HSE06 predicts that BCuN2Na2 [I4/mmm, no. 139] has a calculated bandgap of 2.51 eV.

HSE06 gives ZrNI [C2/c] a calculated bandgap of 2.59 eV.

r2SCAN+U gives F4Na2Ni [Pbam, no. 55] a calculated bandgap of 5.13 eV.

HSE06 predicts that CsHg2F3 [P-6m2] has a calculated bandgap of 1.78 eV.

HSE06 predicts that Al2ClF25Sr10 [Fd-3m, no. 227] has a calculated bandgap of 8.30 eV.

DD-r2SCANH with spin-orbit coupling predicts that Ba3O9W2 [R-3m, no. 166] has a calculated bandgap of 4.88 eV.

In the lab, FHOZn (Pna21) shows an optical gap of 3.25 eV (298 K, indirect transition assumed, UV-Vis Tauc plot). HSE06 gives FHOZn [Pnma, no. 62] a calculated bandgap of 4.82 eV.

When Nb2O6Sr (P21/c) is measured, the band gap is 4.18 eV (powder, UV-vis diffuse reflectance absorption edge). HSE06 predicts that Nb2O6Sr [C2/m, no. 12] has a calculated bandgap of 5.21 eV.

HSE06 gives La3Si2O8Cl [C2/c] a calculated bandgap of 6.92 eV.

HSE06 predicts that BaMgSn [P4/nmm, no. 129] has a calculated bandgap of 0.00 eV.

HSE06 gives PbNiF8 [R-3] a calculated bandgap of 3.26 eV.

r²SCAN gives As4Ge2Th [Cccm, no. 66] a calculated bandgap of 0.00 eV.

an optimally tuned hybrid with spin-orbit coupling predicts that Ca6Ge2S5Se3 [R3m, no. 160] has a calculated bandgap of 1.85 eV.

r2SCAN+rVV10 predicts that Hf3ReRu2Si3 [Amm2, no. 38] has a calculated bandgap of 0.00 eV.

HSE06 predicts that Ba2KS4Sb [Cm, no. 8] has a calculated bandgap of 2.40 eV.

HSE06 predicts that Br6Cs2IrTl [P6_3mc, no. 186] has a calculated bandgap of 3.12 eV.

HSE06 predicts that FrAcHf2O6 [Pmn21] has a calculated bandgap of 4.84 eV.

G0W0 with spin-orbit coupling gives CaPb2TeO6 [R-3] a calculated bandgap of 4.54 eV.

GW (G₀W₀@r2SCAN) predicts that Ca2HfO6Ti [P2_1/c, no. 14] has a calculated bandgap of 5.14 eV.

HSE06 predicts that AsIMg2 [R-3m, no. 166] has a calculated bandgap of 2.74 eV.

Experimentally, Ag2CdGeS4 (Pna21) has a band gap of 2.32 eV (UV/vis/NIR diffuse reflectance). r²SCAN predicts that Ag2CdGeS4 [Pmn21] has a calculated bandgap of 1.08 eV.

In the lab, AgFeSe2 (phase not stated) shows a band gap of 0.3 eV. r2SCAN+rVV10 gives AgFeSe2 [Pmc2_1, no. 26] a calculated bandgap of 0.70 eV.

r²SCAN gives cubic Rb2Se a calculated bandgap of 2.20 eV.

r²SCAN predicts that Ni3Se2Tl2 [R-3m, no. 166] has a calculated bandgap of 0.00 eV.

As measured, BaAg2GeS4 (I-42m) has a band gap of 2.02 eV (tetragonal). DD-RSH-CAM with spin-orbit coupling predicts that BaAg2GeS4 [I-42m] has a calculated bandgap of 2.17 eV.

In the lab, O8P2SrTi (phase not stated) shows an optical gap of 3.6 eV (UV absorption edge, UV-Vis absorption). HSE06 predicts that O8P2SrTi [C2/c, no. 15] has a calculated bandgap of 4.54 eV.

r²SCAN gives NbRhSb [Pnma, no. 62] a calculated bandgap of 0.00 eV.

HSE06 gives RbGe3NbO9 [P-6c2] a calculated bandgap of 5.17 eV.

HSE06 predicts that La2O5Re [I4/m, no. 87] has a calculated bandgap of 2.13 eV.

PBEsol gives CaPtSi [P-6m2, no. 187] a calculated bandgap of 0.00 eV.

In experiments on CaCuP (hexagonal, planar Cu-P sheets, P63/mmc), the optical gap is 2.5 eV (film, optical transmission and reflection). DD-r2SCANH with spin-orbit coupling gives CaCuP [P6_3/mmc, no. 194] a calculated bandgap of 0.53 eV.

HSE06 predicts that AgPSi [R3m, no. 160] has a calculated bandgap of 1.37 eV.